Calculated properties

Crystal & Space group & System & Functional & Remark & Result & observed \\
\hline
CdHg2SeTe2 & P3m1 & (11-20) surface, 4.6 Å film & PBE & - & calculated Eg^dir 1.453 eV & - \\
rutile IrO₂ & - & neutral iridium vacancy (VIr), supercell size: 24 atoms & LDA & - & DOS near EF (about ±0.4 eV) 0.542 states/eV per atom & - \\
CdHgZnSe₃ & Imm2 & neutral mercury vacancy (VHg), 30-atom cell, μi = μi(pure element) & PET-OMat-S+D3(BJ) (machine-learned potential) & - & formation energy E_f 1.96 eV & - \\
zinc-blende GaSb & - & (110) facet, film 11.0 angstroms in thickness & PBE & - & calculated Eg^dir 0.631 eV & bulk GaSb (zinc blende, F-43m): band gap 0.81 eV (0 K, temperature-dependent photoluminescence) \\
ordered K₂Se₀.₅Te₀.₅ & R3̄m & (112̄0) facet, film 5.6 angstroms in thickness & HSE06@PBE & - & E_vac − E_VBM 4.12 eV & - \\
SrCaSn & Pnma & - & PBEsol & - & V/N 33.8 Å^3/atom & volume 35.12 Å³/atom (diffraction) \\
CaCd3 & Pm-3m & - & PBEsol & doubtful & DOS near EF (about ±0.4 eV) 0.520 states/eV per atom & - \\
Al₆As₂PSb₃ & Pmm2 & - & PET-OMat-S (machine-learned potential) & - & bulk modulus 58 GPa & - \\
ZrGe₂ & Cmcm & - & PBEsol & - & V/N 17.7 Å^3/atom & volume 17.78 Å³/atom (diffraction) \\
InAlO₃ & P6₃/mmc & (101̄0) facet, film 11.3 angstroms in thickness & HSE06@PBE & - & E_vac − E_VBM 6.82 eV & - \\
AlB2-type MnB₂ & P6/mmm & - & PBE & - & cell length a 2.999 Å; cell length c 2.949 Å & a = 3.008 Å (C32) \\
InAl₂Sb₃ & I4̄m2 & (100) facet, film 8.9 angstroms in thickness & r2SCAN+D4 & - & E_vac − E_VBM 4.97 eV & - \\
ordered Ga₀.₇₅Al₀.₂₅As₀.₇₅Sb₀.₂₅ & Cm & (010) facet, film 8.2 angstroms in thickness & HSE06@PBE & - & conduction band minimum below the vacuum level 3.79 eV & - \\
MgZnAl4S8 & I-4m2 & Pb substituting for Al, 1 in 8 & PBEsol & - & substitution energy E_sub 3.05 eV & - \\
CoAgCu3 & Imm2 & (010) surface, 7.3 Å film & PBE & - & magnetic moment per atom 0.36 Bohr magnetons per atom & - \\
WMo2C3 & Cm & - & r²SCAN & - & cell length a 7.581 Å; lattice parameter b 2.915 Å; cell length c 5.788 Å; D_calc 10.95 g/cm3; average nearest-neighbour interatomic distance 2.194 Å; β angle of the conventional unit cell 102.5 ° & - \\
elpasolite Cs₂AgInCl₆ & - & - & r²SCAN & - & ΔHf -1.67 eV per atom & - \\
ordered Al₀.₅In₀.₅CuO₂ & P3̄m1 & (112̄0) facet, film 4.7 angstroms in thickness & r²SCAN & - & surface energy 1.11 J/m² & - \\
CSi5 & P3m1 & neutral Si vacancy (site 5 of 5), 24-atom cell, Si-rich & SCAN & doubtful: it includes the strain energy of another functional's geometry & formation energy E_f 2.91 eV & - \\
Pt2STe2Se & P3m1 & - & LDA & - & V/N 20.9 Å^3/atom & - \\
ordered Al₀.₈₇₅Ga₀.₁₂₅Te₀.₂₅Se₀.₂₅S₀.₅ & - & sheet & PBEsol & - & E_vac − E_VBM 5.41 eV & - \\
Al₂Cu & P3̄m1 & (101̄0) facet, film 9.8 angstroms in thickness & PBEsol & - & calculated band gap 0.00 eV & bulk Al2Cu (Al2Cu type, I4/mcm): band gap 0 eV (a metal, no gap) \\
TaW & Cmme & - & r²SCAN & - & cell length a 3.227 Å; lattice parameter b 4.621 Å; cell length c 9.068 Å; D_calc 17.92 g/cm3; average nearest-neighbour interatomic distance 2.741 Å; smallest interatomic separation 2.701 Å & - \\
Nb₆CdIn & Pm3̄ & - & MACE-MPA-0 (machine-learned potential) & doubtful: the cell and its end members may not have kept one structure & energy of mixing ΔE_mix (reference states: Nb₃In and Nb₃Cd, both in space group Pm3̄n) -1.736 meV atom⁻¹ & - \\
CoCu & P3̄m1 & - & MEAM (force field) & - & modulus of rigidity (Hill average) 65.35 GPa; isotropic Young's modulus in the Voigt–Reuss–Hill (VRH) scheme 174.5 GPa; C11 285.4 GPa; C12 135.8 GPa; C13 119.8 GPa; C33 270.9 GPa & - \\
V₂N₃ & P3̄m1 & manganese replacing vanadium (Mn_V), 1/14 substitution & r²SCAN & doubtful & substitution energy E_sub 1.94 eV & - \\
GaAlO3 & R32 & neutral Ga vacancy, 40-atom cell & PBEsol & - & net spin magnetic moment per cell 3 μB; largest local magnetic moment (spin contribution) 0.380 μB & - \\
WGeSi & - & (001) film, about 12 Å thick ({110} on the underlying tetragonal axes), with Pt for the outermost Ge & r²SCAN & - & DOS near EF (about ±0.2 eV) 0.532 states/eV per atom & - \\
α-MoO3 & Pnma & sheet, 1 layer & GLLB-SC & - & calculated Eg^dir 4.052 eV & MoO3 (orthorhombic alpha-MoO3, Pnma): smallest direct gap 3.2 eV (nanostructure, diffuse reflectance spectroscopy) \\
Pb₄Hf₂TiSnO₁₂ & I4mm & - & r²SCAN & - & ΔHf -2.48 eV per atom & - \\
Mn9AgIr2N3 & P-3m1 & - & LDA & - & DOS near EF (about ±0.4 eV) 1.243 states/eV per atom; degree of spin polarisation around EF 20.17 %; largest local magnetic moment (spin contribution) 2.774 μB & - \\
TiSeTe & P3m1 & - & LDA & - & V/N 23.0 Å^3/atom & - \\